Simulation summary

Ir5Fe [Pm, #6], under 4 GPa
functional: PBEsol
magnetization M: 0.42 μB/atom

potassium metatantalate [Pm-3m, #221], +1% biaxial strain parallel to (110)
functional: MACE-MPA-0 (machine-learned potential)
strain energy: 2.815 meV per atom
mean in-plane stress (negative in compression): 3.397 GPa

W2Pt2S6TeSe [Cm, #8]
functional: LDA
computed band gap Eg: 0.00 eV

La3Au2Si4 [C2/m, #12]
functional: r2SCAN+SOC
density of electronic states g(E) within roughly 0.2 eV on either side of the Fermi level: 0.468 states/eV per atom

Al8P5As3 [Amm2, #38], Amm2 site ordering, fraction of unlike pairs = 54%
functional: HISS
computed direct band gap: 2.484 eV

PbTi2GeO6 [Fm-3m, #225], under 8 GPa
functional: PBEsol+SOC
computed direct band gap: 1.726 eV

Zr2AuGa3 [R-3m], +2.4% biaxial strain in the (11-20) plane, other dimensions held
functional: r2SCAN
density of electronic states g(E) within roughly 0.2 eV on either side of the Fermi level: 0.517 states/eV per atom
mean in-plane stress (negative in compression): 6.801 GPa

BaSnO3 [R-3], at 15 GPa
functional: mBEEF
computed direct band gap: 4.321 eV
measured: BaSnO3 (cubic perovskite, Pm-3m) at ambient pressure: smallest direct gap = 3.1 eV (single crystal, optical transmission)

NiGe4 [P3121, #152]
functional: BEEF-vdW
computed band gap Eg: 0.00 eV

Nb5Si3 [I4/mcm], -2.4% biaxial strain in the (110) plane
functional: HSE06
computed band gap Eg: 0.00 eV
measured: unstrained Nb5Si3 (I4/mcm): band gap = 0 eV (metallic, no gap)

Nb3TiB2Sn2 [P3m1, #156]
functional: r2SCAN
density ρ: 7.472 g/cm³
mean nearest-neighbour (NN) spacing: 2.424 angstrom
lattice constant a: 3.272 angstrom
unit cell dimension c: 14.04 angstrom
average distance from the B site to its 6 nearest neighbors: 2.246 angstrom

Ca2Ni6Cu3Ag [Imm2, #44], -1.5% strain applied along the [001] axis
functional: SOGGA
density of electronic states g(E) within roughly 0.4 eV on either side of the Fermi level: 0.983 states/eV per atom
strain energy: 1.589 meV per atom
uniaxial stress (tension positive): -2.462 GPa

FeCo2Ga4 [I4/mmm, #139], -1.2% biaxial strain parallel to (001)
functional: r2SCAN
remark: doubtful
density of electronic states g(E) within roughly 0.2 eV on either side of the Fermi level: 0.267 states/eV per atom
spin polarization near the Fermi level: -45.20 %
maximum local spin moment: 1.659 Bohr magnetons

bismuth orthoniobate [P2/c, #13]
functional: PBEsol
Debye characteristic temperature from elastic data: 381.9 K

InCr4NiSe8 [F-43m, #216], ε = +2.25% along [001], all other strain components zero
functional: HSE06
maximum local spin moment: 3.195 Bohr magnetons

WVS2Te2 [P-6m2, #187], ferromagnetic
functional: LDA
remark: doubtful: it includes the strain energy of another functional's geometry
formation energy: -0.50 eV/atom